{"compound": "alpha-PbO2-type O2Sn", "system": "strained +5.4% in shear between [010] and [100]", "method": "r²SCAN+D3(BJ)-ATM", "lowest optical-branch frequency at the BZ center (negative for an imaginary mode) [1/cm]": 141.7, "⟨ε_∞⟩": 4.205, "static refractive index n(0) averaged over directions": 2.051, "measured": "unstrained O2Sn (P42/mnm): refractive index 2 (mean index); unstrained O2Sn (rutile, P42/mnm): electronic permittivity 3.92 (low temperature)"}
{"compound": "Ca2AlTaO6", "space_group": "Fm-3m", "method": "Hartree-Fock", "V/N [Å³/atom]": 11.4}
{"compound": "Ni2P2Sc", "space_group": "P-3m1", "method": "r2SCAN meta-GGA", "V/N [Å³/atom]": 14.3}
{"compound": "Ba3Ca2S6Sn", "space_group": "C2", "method": "DFT (PBEsol)", "formation enthalpy [eV per atom]": -1.85}
{"compound": "HfSe4Sr2", "space_group": "Pbam", "method": "r²SCAN+D3(BJ)", "⟨ε_∞⟩": 6.174, "static refractive index n(0) averaged over directions": 2.485}
{"compound": "Hf2In2N", "space_group": "R-3m", "system": "in the Ti2In2N lattice", "method": "r2SCAN meta-GGA", "remark": "without LO-TO splitting", "highest phonon wavenumber at q = 0 (without LO–TO splitting) [1/cm]": 614}
{"compound": "NaGaI4", "space_group": "I-4", "method": "HSE06 hybrid DFT", "calculated direct band gap [eV]": 4.121}
{"compound": "CuPd7", "space_group": "Fm-3m", "method": "HSE06 hybrid DFT", "formation enthalpy [eV per atom]": -0.06}
{"compound": "LiNaTe", "space_group": "F-43m", "method": "AM05", "lowest optical-branch frequency at the BZ center (negative for an imaginary mode) [1/cm]": 167.4}
{"compound": "B4NbTa2", "space_group": "Immm", "method": "DFT-LDA", "DOS within ~0.2 eV of E_F [states/eV per atom]": 0.271}
{"compound": "CaIrTa", "space_group": "P4/nmm", "method": "SOGGA11", "formation enthalpy [eV per atom]": -0.58}
{"compound": "BaPtSn", "space_group": "P-6m2", "method": "DFT (PBEsol)", "remark": "without LO-TO splitting", "highest phonon wavenumber at q = 0 (without LO–TO splitting) [1/cm]": 171}
{"compound": "Ca2N4SnZr", "space_group": "P2/m", "system": "P = 6 GPa", "method": "HSE12s", "calculated energy gap [eV]": 2.36}
{"compound": "S6ScY3", "space_group": "Cm", "method": "DD-r²SCANH", "calculated energy gap [eV]": 3.23}
{"compound": "CsCl-type InLa", "method": "HSE06 hybrid DFT", "V/N [Å³/atom]": 30.5}
{"compound": "BaCuGaSr", "space_group": "R3m", "method": "DFT (PBEsol)", "remark": "without LO-TO splitting", "highest phonon wavenumber at q = 0 (without LO–TO splitting) [1/cm]": 174}
{"compound": "SiTi", "space_group": "Cmcm", "method": "r2SCAN meta-GGA", "ρ_calc [g cm⁻³]": 4.275, "mean nearest-neighbour (NN) spacing [angstrom]": 2.464, "cell parameter a [angstrom]": 3.509, "unit-cell parameter b [angstrom]": 9.361, "unit cell dimension c [angstrom]": 3.592, "Ti-site bond length averaged over the 7 nearest neighbours [angstrom]": 2.624, "measured": "SiTi (FeB type, Pnma): density 4.34 g/cm³"}
{"compound": "V2Al", "space_group": "Cmcm", "system": "at 6 GPa", "method": "PET-OMat-S (machine-learned potential)", "remark": "without LO-TO splitting", "highest phonon wavenumber at q = 0 (without LO–TO splitting) [1/cm]": 402}
{"compound": "AsGa4InSb4", "space_group": "R3m", "method": "r²SCAN+D3(BJ)", "DOS within ~0.2 eV of E_F [states/eV per atom]": 0.032}
{"compound": "BrCaClH4O2", "space_group": "Imm2", "method": "MACE-MPA-0 (machine-learned potential)", "V/N [Å³/atom]": 18.6}
{"compound": "HfMg5", "space_group": "P2/m", "method": "r2SCAN meta-GGA", "ρ_calc [g cm⁻³]": 3.790, "mean nearest-neighbour (NN) spacing [angstrom]": 3.046, "Hf–neighbour distance averaged over the 12 closest atoms [angstrom]": 3.140}
{"compound": "AsSiTa", "space_group": "P4/nmm", "method": "r²SCAN+SOC", "DOS within ~0.2 eV of E_F [states/eV per atom]": 0.224}
{"compound": "CW", "space_group": "Fm-3m", "method": "HSE06 hybrid DFT", "calculated energy gap [eV]": 0.00, "measured": "band gap 0 eV (cubic, a metal, no gap)"}
{"compound": "Al2C2La", "space_group": "P-3m1", "method": "vdW-DF-cx", "V/N [Å³/atom]": 13.9}
{"compound": "BaNb2O6", "space_group": "C2/m", "system": "-2.4% [001] uniaxial strain", "method": "GW (G0W0@r²SCAN)", "calculated direct band gap [eV]": 5.543, "measured": "unstrained BaNb2O6 (C2221): band gap 3.84 eV (powder, diffuse reflectance)"}
{"compound": "BiF4Na", "space_group": "I41/amd", "method": "DFT (PBEsol)", "V/N [Å³/atom]": 14.3}
{"compound": "MoPt", "space_group": "Pmma", "system": "-1% uniaxial strain along [001]", "method": "r2SCAN meta-GGA", "V/N [Å³/atom]": 15.1}
{"compound": "InMg2NaS2Se2", "space_group": "Fmm2", "method": "r²SCAN+D3(BJ)", "remark": "doubtful: it includes the strain energy of another functional's geometry", "ΔE_mix vs. I-42m NaMg2InSe4 and I-42m NaMg2InS4 [meV/atom]": 3.394}
{"compound": "MoWOF8", "space_group": "Cm", "method": "HISS", "remark": "doubtful: the cells may be in different spin or electronic states, so their differences needn't come from the stated change", "calculated energy gap [eV]": 2.80}
{"compound": "Bi2Ir", "space_group": "Fm-3m", "method": "r2SCAN meta-GGA", "calculated energy gap [eV]": 0.00, "measured": "Bi2Ir (monoclinic, P21/c): band gap 0 eV (a metal, no gap)"}
{"compound": "Cu3Ti", "space_group": "Fm-3m", "system": "in the VCu3 lattice", "method": "MACE-MPA-0 (machine-learned potential)", "lowest optical-branch frequency at the BZ center (negative for an imaginary mode) [1/cm]": 153.9}
{"compound": "AlCHfNb", "space_group": "P63mc", "method": "DFT (PBEsol)", "formation enthalpy [eV per atom]": -0.67}